Calculated properties

According to MS2, orthorhombic SrTaNO₂ in No. 46 (remark: doubtful: it includes the strain energy of another functional's geometry) has a ΔHf of -2.52 eV per atom.
At the PET-MAD-S 1.6 (machine-learned potential) level, orthorhombic Ga₂Al₂P₃Sb in No. 38 shows a min. optical phonon freq. at Γ (imag. as negative) of 54.04 1/cm, an average κL at 300 K of 24.00 W/(m·K) and a lattice thermal conductivity (κxx + κyy + κzz)/3 at 300 K with one isotope per element of 24.58 W/(m·K).
At the r²SCAN level, tetragonal aluminum nitride in No. 136 (+1% (110) biaxial strain) shows a relative change in the (110) interplanar spacing of -0.567 %.
According to GGA-PBEsol, Be3ZnSe3Te in Pm has a mh* (harmonic average over directions) of 0.337 m_0, a VRH shear modulus G of 40.18 GPa, a modulus of elasticity (Hill average) of 100.9 GPa, a Poisson's ratio (Voigt–Reuss–Hill average) of 0.255 and a longitudinal wave speed cL in a polycrystal of 5.013 km/s.
At the RPA@r2SCAN level, tetragonal Nb₄Co₃Ir in No. 139 shows a ΔE_mix vs. P4/mmm NbIr and P4/mmm NbCo of 12.05 meV per atom.
According to HISS, rhombohedral lanthanum ferrite in No. 167 (5 GPa) has a largest local spin magnetic moment μ_spin of 4.230 μ_B. Measurements on LaFeO3 (orthorhombic perovskite, Pnma) at ambient pressure find an ordered moment of 4.6 μB (for Fe).
According to SevenNet-0 (machine-learned potential), tetragonal WNi₃In₂ in No. 123 (in the WNi₃Mg₂ lattice) (remark: doubtful: it relaxed to a cell whose proportions differ from the given one's by over 8%; without LO-TO splitting) has a maximum zone-center phonon frequency (no LO-TO splitting) of 231 1/cm.
At the LDA level, tetragonal Ag₂CuAl in No. 99 (remark: doubtful: it includes the strain energy of another functional's geometry) shows a ΔHf of -0.08 eV per atom.
According to GGA-PBEsol, orthorhombic B₃N₂As in No. 21 (in the B₃N₂P lattice) has a theoretical direct gap Eg,dir of 0.336 eV.
According to GGA-PBEsol, tetragonal BSi₂As in No. 122 (-0.75% (001) biaxial strain) has a min. optical phonon freq. at Γ (imag. as negative) of 142.8 1/cm.
According to LDA, tetragonal MgCd₂ZnS₄ in No. 111 has a conduction-band effective mass of 0.17 m_0.
At the r²SCAN level, rhombohedral In₃Al₂P₄Sb in No. 160 shows an average volume per atom of 25.2 Å³ per atom.
According to PET-OMAD-S (machine-learned potential), CsH2I in Pmmn (+2.4% biaxial strain in the (001) plane) has an average volume per atom of 30.4 Å³ per atom.
At the HSE06 level, orthorhombic Zn₅S₃SeTe in No. 44 (remark: without LO-TO splitting) shows a maximum zone-center phonon frequency (no LO-TO splitting) of 316 1/cm.
According to optB88-vdW, tetragonal Ag₂GaBS₄ in No. 82 (remark: doubtful: it includes the strain energy of another functional's geometry) has a ΔHf of -0.50 eV per atom.
At the LDA level, SrFe2PAs in I4mm shows a DOS near EF (about ±0.2 eV) of 0.527 states/eV per atom.
At the r²SCAN level, rhombohedral Pb₄ZnS₃Se₂ in No. 160 (remark: without LO-TO splitting) shows a maximum zone-center phonon frequency (no LO-TO splitting) of 242 1/cm.
According to PET-OMAD-S (machine-learned potential), tetragonal Ta₂Nb₄Mo₅W in No. 139 has an average volume per atom of 16.3 Å³ per atom.
According to PET-OMat-S (machine-learned potential), LiNi2Ge in Immm has an average volume per atom of 11.4 Å³ per atom.
According to r2SCAN+D3(BJ)-ATM, TaZr2MoP4 in Pmm2 (on the lattice of TaNb2MoP4) has a DOS near EF (about ±0.2 eV) of 0.554 states/eV per atom.
At the B1WC level, monoclinic BiSb₃SeTe₅ in No. 6 shows a theoretical bandgap energy of 0.52 eV.
According to r²SCAN, cubic aluminum niobate in No. 216 (6 GPa) has an average volume per atom of 22.4 Å³ per atom.
At the HISS level, monoclinic Sc₆Bi₂SbS₃ in No. 12 shows a DOS near EF (about ±0.4 eV) of 0.356 states/eV per atom.
At the r2SCAN+rVV10 level, hexagonal Al₂NiSi in No. 194 (in the Mg₂NiSi lattice) shows a DOS near EF (about ±0.2 eV) of 0.636 states/eV per atom.
According to optB88-vdW, tetragonal PdNi₈ in No. 139 has a total magnetic moment per atom of 0.59 μB per atom.
At the r²SCAN level, orthorhombic Al₃GaC₂O₂ in No. 42 (ε_[010] = +0.8%, uniaxial) shows a longest Ga bond length in the first coordination shell of 1.905 Å and an average Poisson strain of -0.232 %.
According to PET-OMAD-S (machine-learned potential), MoB2 in Pmmn has a B0 of 271 GPa. As measured, MoB2 (R-3m) has a bulk modulus of 296 GPa (powder, synchrotron XRD in diamond anvil cell).
At the PET-OMAD-S (machine-learned potential) level, rhombohedral Ti₂GeN in No. 166 shows a C44 of 26.03 GPa, a Poisson's ratio (Voigt–Reuss–Hill average) of 0.373, a longitudinal wave speed cL in a polycrystal of 6.080 km/s, an isotropic aggregate VS of 2.737 km/s and a Debye temperature from elastic constants of 394.2 K.
At the r²SCAN level, BaMg2Bi2O8 in R-3 shows a conduction-band effective mass of 0.37 m_0.
At the GGA-PBEsol level, rhombohedral NaNCO in No. 160 (5 GPa) shows a min. optical phonon freq. at Γ (imag. as negative) of 152.1 1/cm.
According to r²SCAN, monoclinic SnPb₂SiO₈ in No. 12 (in the SnGe₂SiO₈ lattice) has an average nearest-neighbor distance of 1.823 Å and a ⟨dNN⟩ (Pb site, 6-fold coordination) of 2.038 Å.
At the r²SCAN level, orthorhombic Sn₅Si₃ in No. 38 shows a ΔHf of 0.15 eV per atom.